Computed values

Q: What does LAK give for NaV2O4 (C2/c)?
A: The lattice constant a is 11.656 Å, the lattice constant b is 5.842 Å, the lattice constant c is 5.150 Å and the cell angle β is 109.09 degrees.

Q: What does PBE0 give for orthorhombic Ga$_{2}$Na$_{2}$GeS$_{6}$ (Fdd2)?
A: The volume is 24.1 Å³ per atom.
Experimentally, it has a volume of 23.31 Å³/atom (293 K, diffraction).

Task: estimate the RPBE result for CsSmGeSe4 (P212121).
Answer: formation energy -1.14 eV per atom

Task: estimate the r2SCAN+rVV10 result for orthorhombic CdGdCsSe$_{3}$ (Cmcm).
Answer: spin moment of Gd 6.99 μB

Q: What does HSE06+D3 give for trigonal Nb$_{4}$Sr$_{5}$O$_{15}$ (P$\bar{3}$c1)?
A: The lattice constant a is 5.609 Å and the lattice constant c is 22.671 Å.
In the lab, it shows a = 5.655 Å (powder X-ray diffraction).

Task: estimate the MS2 result for CsCl-type IrSc.
Answer: formation energy -0.97 eV per atom
Experiment gives it a formation enthalpy of -180 kJ/mol (give or take 0.031, by direct synthesis calorimetry).

Task: estimate the vdW-DF2 result for C15 Co$_{2}$Zr.
Answer: net magnetic moment 0.16 μB per atom

Task: estimate the LDA result for orthorhombic KNb$_{3}$O$_{8}$ (potassium triniobate) (Cmcm).
Answer: highest phonon at Γ with LO-TO splitting 1000 cm⁻¹